First-principles data

At the r²SCAN level, Pt3In2 (space group No. 51) shows a V/N of 18 Å^3/atom.

At the r²SCAN+rVV10 level, PbGe2O6 (space group No. 162) shows a V/N of 11 Å^3/atom.

At the optB86b-vdW level, PbAu8O3(SeO3)7 (space group No. 1) shows a V/N of 15 Å^3/atom.

According to r²SCAN, Mg2SnGe5Se12 (space group No. 149) has a V/N of 26 Å^3/atom.

At the r²SCAN level, BaLaSiN3 (space group No. 64) shows a V/N of 16 Å^3/atom.

According to r²SCAN, marcasite FeS2 (space group Pnnm) has a V/N of 13 Å^3/atom. In experiments on FeS2 (Pnnm), the volume is 13.61 Å³/atom (diffraction).

At the r²SCAN+rVV10 level, MoSe4 (space group No. 124) shows a V/N of 22 Å^3/atom.

According to r²SCAN, La3Si (space group No. 63) has a V/N of 32 Å^3/atom.

At the r²SCAN level, AcPaC2 (space group No. 166) shows a V/N of 19 Å^3/atom.

According to r²SCAN, Sc3WRe5 (space group P63/mcm) has a V/N of 17 Å^3/atom.

According to r²SCAN+rVV10, α-lithium metagallate has a V/N of 9 Å^3/atom. When LiGaO2 (Pna21) is measured, the volume is 10.75 Å³/atom (diffraction).

According to r²SCAN+U+rVV10, Ca5CuO6 (space group No. 12) has a V/N of 13 Å^3/atom.

At the r²SCAN level, KZr4O2N3 (space group No. 166) shows a V/N of 13 Å^3/atom.

According to r²SCAN+rVV10, Ag2Al2HTe4 (space group No. 23) (non-spin-polarized) has a V/N of 26 Å^3/atom.

According to r²SCAN, HoOI (space group No. 129) has a V/N of 24 Å^3/atom.

According to r²SCAN+U+rVV10, Ni8O7(O2) (space group No. 166) has a V/N of 9 Å^3/atom.

At the r²SCAN level, B13C2 (space group R-3m) shows a V/N of 7 Å^3/atom.

According to r²SCAN+rVV10, K2Ga6Sn7Sb4 (space group F-43m) has a V/N of 32 Å^3/atom.

At the HSE06 level, Mn2Cr(BO3)3 (space group C2/c) shows a V/N of 9 Å^3/atom.

According to r²SCAN, sodium strontium orthoborate (space group No. 14) has a V/N of 12 Å^3/atom.

According to r²SCAN+U+rVV10, Tl23Cu8MoBr48 (space group No. 1) has a V/N of 30 Å^3/atom.

According to r²SCAN, Ir2MnSi (space group No. 139) has a V/N of 13 Å^3/atom.

At the r²SCAN level, SrTiV2O8 (space group No. 15) (non-spin-polarized) shows a V/N of 14 Å^3/atom.

At the HSE06 level, Mg2Au3SbO6 (space group No. 12) shows a V/N of 13 Å^3/atom.